Computed values

* AlBNSb [Cm], -0.75% uniaxial strain along [010]: DFT (r2SCAN) maximum first-shell Sb–neighbour separation r<sub>max</sub> 2.254 angstrom, mean transverse normal strain 0.159 %
* WNbSe<sub>4</sub> [P-6m2], -1.5% uniaxial strain along [1-100]: r²SCAN+rVV10 mean atomic volume 21.3 Å³ per atom
* Cu<sub>3</sub>Co<sub>3</sub>Fe<sub>2</sub> [P4mm]: SevenNet-0 (machine-learned potential) lowest zone-centre optic mode frequency (negative when imaginary) 107.3 cm⁻¹
* GeSc<sub>2</sub>SeTe<sub>3</sub> [Imm2]: DFT (PBEsol) maximum first-shell Sc–neighbour separation r<sub>max</sub> 2.949 angstrom
* Cu<sub>7</sub>MgS<sub>6</sub>Se<sub>2</sub> [P3m1]: DFT (PBEsol) calculated bandgap energy 0.00 eV
* B<sub>2</sub>AsSb [P-4m2], -1% biaxial strain in the (001) plane: hybrid DFT (HSE06) calculated lowest direct band-gap energy E<sub>dir</sub> 1.635 eV
* Sb<sub>2</sub>OSe<sub>2</sub> [P4/nmm], -1% uniaxial strain along [100]: B3LYP (remark: doubtful: the step to a band edge, which was taken from another method's bands, may not hold here) calculated bandgap energy 0.61 eV
* HfZr2SiN2 [Amm2]: SevenNet-l3i5 (machine-learned potential) (remark: without LO-TO splitting) highest Γ-point phonon frequency 545 cm⁻¹
* ScGa2AlS6 [R3]: PET-MAD-S 1.6 (machine-learned potential) C<sub>44</sub> 29.24 GPa, polycrystalline Poisson's ratio ν (Hill average) 0.331, longitudinal wave velocity of the polycrystalline aggregate 6.241 km/s, transverse wave speed c<sub>T</sub> in a polycrystalline solid 3.138 km/s, Θ<sub>D</sub> (elastic) 394.6 K
* rubidium trifluoromethanolate [P2<sub>1</sub>/c]: SevenNet-l3i5 (machine-learned potential) G<sub>VRH</sub> 4.40 GPa, isotropic Young's modulus in the Voigt–Reuss–Hill (VRH) scheme 11.84 GPa, polycrystalline Poisson's ratio ν (Hill average) 0.344, longitudinal wave velocity of the polycrystalline aggregate 2.559 km/s, transverse wave speed c<sub>T</sub> in a polycrystalline solid 1.249 km/s, Θ<sub>D</sub> (elastic) 163.4 K
* elemental silicon-I: spline MEAM (force field) theoretical Vickers hardness (H<sub>v</sub>, empirical model) 7.276 GPa, longitudinal wave velocity of the polycrystalline aggregate 8.388 km/s, transverse wave speed c<sub>T</sub> in a polycrystalline solid 4.548 km/s, Θ<sub>D</sub> (elastic) 556.5 K [experiment: microindentation hardness = 1150 kgf/mm², longitudinal speed of sound = 9.04 km/s, transverse speed of sound = 5420 m/s (average value), Debye temperature = 625 K (diamond, mean value)]
* ordered CoGa<sub>0.5</sub>Al<sub>0.5</sub> [P4/mmm], +3% uniaxial strain along [110], other dimensions held: DFT (LDA) N(E) within ~0.2 eV of E<sub>F</sub> 0.546 states/eV per atom, ⟨v<sub>F</sub>⟩ 2.516 10⁵ m/s
* In<sub>6</sub>GeS [P-6m2], at 0.5 GPa: DFT (PBE) calculated bandgap energy 0.00 eV
* ordered PbHf<sub>0.5</sub>Ti<sub>0.5</sub>Se<sub>3</sub> [Pmm2]: SevenNet-0 (machine-learned potential) enthalpy of formation -0.83 eV/atom
* AlGa<sub>2</sub>TlP<sub>4</sub> [Pm]: DFT (PBE) ρ 4.562 g/cc, avg. NN distance r<sub>NN</sub> 2.407 angstrom, a 6.556 angstrom, unit-cell parameter b 3.973 angstrom, lattice parameter c 6.913 angstrom, interaxial angle β in the conventional cell 90.09 deg
* hexagonal close-packed molybdenum: DFT (LDA) mean atomic volume 15.4 Å³ per atom [experiment: Mo (Im-3m): volume = 15.57 Å³/atom (diffraction)]